Simulation summary

We ran PBEsol on FePd2Ni in P2/m and found that its net moment is 1.08 μB/atom.

When Ag2CrO2 in P-3m1 (spins up-up-down) is calculated with r2SCAN, the net moment is 0.18 μB/atom.

When full-Heusler AlCo₂Mn is calculated with PBEsol+SOC, the net moment is 1.00 μB/atom. When it is measured, the saturation moment per atom is 1.01 μB (L2_1 Heusler).

When Pd5Mn in Cmmm is calculated with r2SCAN, the net moment is 0.94 μB/atom.

We ran HISS on Co₄IrZr in F4̄3m, cubic (+1.5% uniaxial strain along [001], other dimensions held) and found that its net moment is 1.50 μB/atom.

When inverse Heusler Fe2CoSi in F-43m (+1% biaxial strain in the (001) plane) is calculated with LDA, the net moment is 1.18 μB/atom. Experimentally, unstrained Fe2CoSi (F-43m) has a saturation moment per atom of 1.22 μB (polycrystal, 5 K, SQUID magnetometry at 5 T).

When Ni₂Co₃ in P3̄m1, trigonal is calculated with PBEsol, the net moment is 1.22 μB/atom. Measurements on Co0.6Ni0.4 (alloy, Fm-3m) find a saturation moment per atom of 1.33 μB.

We ran HSE06 on Re₂Mo₂S₃Te₅ in P3m1, trigonal (at 0.5 GPa) and found that its net moment is 0.11 μB/atom.

When FeMnTi₂ in Fm3̄m, cubic is calculated with PBEsol, the net moment is 0.10 μB/atom.

We ran r2SCAN on ZnMnIn₂F₆ in Fm3̄m, cubic and found that its net moment is 0.50 μB/atom.

We ran PBEsol on CuCoRuTi₃ in I4/mmm, tetragonal (-1.5% biaxial strain in the (001) plane) and found that its net moment is 0.07 μB/atom.

When FeRuBi₂O₆ in Cm, monoclinic is calculated with BLYP, the net moment is 0.58 μB/atom.